Computed values

Q: What does GFN1-xTB (tight binding) give for TlIn3As4 (space group P3m1)?
A: The bulk modulus is 49 GPa.

Task: estimate the rVV10 result for B₂NP (space group No. 187).
Answer: bulk modulus 88 GPa

Task: estimate the PET-OMat-S (machine-learned potential) result for V₂NP (space group No. 166).
Answer: bulk modulus 211 GPa

Task: estimate the MS2 result for rock-salt NbC (space group Fm-3m).
Answer: bulk modulus 319 GPa
As measured, it has a bulk modulus of 300 GPa (ultrasonic).

Task: estimate the r2SCAN result for Ag₂Sc₂TeSe₃ (space group No. 42) (keeping the Ag₂In₂TeSe₃ lattice).
Answer: bulk modulus 45 GPa

Q: What does MACE-MPA-0 (machine-learned potential) give for Co₃Pd (space group No. 12)?
A: The bulk modulus is 180 GPa.

Q: What does PET-OMAD-S (machine-learned potential) give for GeSi7C8 (space group P3m1)?
A: The bulk modulus is 208 GPa.

Q: What does PBEsol give for InGa3O6 (space group Cm)?
A: The bulk modulus is 74 GPa.

Task: estimate the PET-OMat-S (machine-learned potential) result for Ga4Al2P3N3 (space group Pm).
Answer: bulk modulus 103 GPa

Task: estimate the PBEsol result for fcc Ir.
Answer: bulk modulus 392 GPa
In the lab, Ir (Fm-3m) shows a bulk modulus of 370 GPa (fcc).

Q: What does SevenNet-0 (machine-learned potential) give for Ca₂TiRuO₆ (space group No. 225)?
A: The bulk modulus is 170 GPa.

Task: estimate the PET-MAD-S 1.6 (machine-learned potential) result for WN (space group No. 186).
Answer: bulk modulus 261 GPa
In experiments on WN (P-6m2), the bulk modulus is 342 GPa (powder, hydrostatic volume compression).

Task: estimate the MACE-MPA-0+D3(BJ) (machine-learned potential) result for Zn₂GeHfO₆ (space group No. 146).
Answer: bulk modulus 152 GPa

Q: What does PBE give for InGaNAs (space group Pmm2)?
A: The bulk modulus is 81 GPa.

Task: estimate the LDA result for Ga₄TeSe₂S (space group No. 160).
Answer: bulk modulus 35 GPa

Q: What does EAM (force field) give for Co₂AgPd (space group No. 10)?
A: The bulk modulus is 178 GPa.